Calculated properties

| formula | space group | case | expt. | theory | remark | result |
|---|---|---|---|---|---|---|
| cubic Lu3InO6 | Ia-3, #206 | - | - | DFT-r2SCAN | - | mean atomic volume 13.7 A^3/atom |
| tetragonal Cu2Mg7O9 | I4/mmm, #139 | - | - | r2SCAN+U | - | bulk modulus K 165 GPa |
| triclinic Ca15Ge8SiO32 | P1, #1 | - | - | r2SCANh | - | formation energy -2.77 eV/atom |
| 3R-TaS2 | R3m | - | - | vdW-DF-cx | - | net spin moment 0.00 Bohr magnetons per atom |
| hexagonal Li3N | P63/m, #176 | (11-20) face | - | DFT-r2SCAN | - | surface energy γ 0.65 J/m^2 |
| BeMoN2 | R3m | - | - | DFT-r2SCAN | - | net spin moment 0.00 Bohr magnetons per atom |
| rhombohedral ScV2O4 | R3m, #160 | - | - | DFT-r2SCAN | the magnetic order is undecided | site magnetic moment (max.) 1.98 μ_B; magnetic polarization J 0.15 T |
| orthorhombic V2O5 | Fdd2, #43 | - | V2O5 (orthorhombic layered (Pmmn)): optical gap = 2.3 eV (single crystal, 300 K, transmission EELS) | DFT-HSE06 | - | computed bandgap 4.04 eV |
| orthorhombic YZr2V3N3 | Pmm2, #25 | - | - | DFT-r2SCAN | - | formation energy -1.26 eV/atom |
| orthorhombic BaBeO2 | Cmce, #64 | - | - | HSEsol | - | computed minimum direct band gap 5.69 eV; bandgap calculated with spin–orbit coupling (SOC) 5.54 eV; density 5.89 g/cm^3 |
| orthorhombic YMg4Cu | Cmmm, #65 | (2 3 0) face | - | DFT-r2SCAN | - | surface energy γ 1.01 J/m^2 |
| tetragonal Sr10Ca2Ga4Al10O32Te | I-4, #82 | - | - | DFT-HSE06 | - | computed bandgap 2.59 eV |
| Lu3TiO6 | R-3 | - | - | r2SCAN+U | - | density 8.47 g/cm^3; ΔE vs. competing phases -13 meV per atom |
| stannite Cu2CdSiTe4 | I-42m | - | - | HSEsol | - | computed bandgap 1.32 eV |
| rhombohedral Ca4As2Se | R-3m, #166 | - | - | DFT-HSE06 | - | computed bandgap 2.29 eV |
| Ta3GeSi5 | C2 | - | - | DFT-r2SCAN | - | bulk modulus K 191 GPa |
| AlVO4 | I-43d | - | - | DFT-r2SCAN | with most of the surface rearranged | average surface energy γ_avg of the Wulff particle 0.90 J/m^2; Wulff area fraction of the main facet family 47 %; flatness of the Wulff polyhedron 1; elongation ratio of the Wulff shape 1; sphericity Ψ of the equilibrium particle shape 0.96; E_f of a 5 nm nanoparticle -2.689 eV/atom |
| monoclinic Be2Ge2SbAs3 | C2, #5 | interstitial hydrogen atom | - | r2SCAN, against HSE06's band edges | - | donor CTL below the CB minimum 0.38 eV; acceptor level above the VBM 0.55 eV; depth ΔE of the deepest defect level from the closer of Ec and Ev 0.38 eV; formation energy of H_i⁺ at the VBM 1.63 eV |
| AlZr3Si2Te3 | Pmmn | - | - | r2SCAN+rVV10 | - | mean atomic volume 21.4 A^3/atom |
| tetragonal Pt2ZnAl | P4/mmm, #123 | (1 1 2) face | - | r2SCAN+rVV10 | - | surface energy γ 1.81 J/m^2 |
| VRu3 | C2/m | - | - | DFT-r2SCAN | - | formation energy -0.04 eV/atom |
| Cu2SO4 | Fddd | - | - | DFT-r2SCAN | - | net spin moment 0.00 Bohr magnetons per atom |
| TbNiAl2 | Cmcm | - | - | DFT-r2SCAN | - | shear modulus μ 62 GPa; Young's modulus (Y) 153 GPa |
| monoclinic PbCdO2 | C2/c, #15 | - | - | G0W0 from r2SCAN (with r2SCAN's spin-orbit coupling added) | - | computed minimum direct band gap (G0W0+SOC) 2.61 eV; computed ΔEg (direct minus fundamental, SOC-corrected G0W0) 0.00 eV |
| rhombohedral Ag31Cu(SO4)8Te8 | R3, #146 | - | - | DFT-r2SCAN | - | bulk modulus K 45 GPa |
| tetragonal Na16Hg3Te8 | P4/mmm, #123 | - | - | r2SCAN+rVV10 | - | mean atomic volume 29.5 A^3/atom |
| tetragonal Li3InSe2Cl2 | P-4m2, #115 | - | - | r2SCAN+rVV10 | - | shear modulus μ 12 GPa; Young's modulus (Y) 33 GPa |
| orthorhombic Ti6AlC4 | Cmcm, #63 | - | - | DFT-HSE06 | - | computed bandgap 0.00 eV |
| rhombohedral Bi2(CN2)3 | R-3c, #167 | - | - | DFT-r2SCAN | - | formation energy 0.23 eV/atom |
| trigonal SrPb2TeSe2 | P-3m1, #164 | - | - | r2SCAN+rVV10 | - | mean atomic volume 31.3 A^3/atom |
| rhombohedral Ga7AlO12 | R-3, #148 | - | - | r2SCAN+rVV10 | - | formation energy -2.29 eV/atom |
| Ni2Pb3Bi4 | Pmn21 | (011) surface, no spin | - | DFT-r2SCAN | - | surface energy γ 0.22 J/m^2 |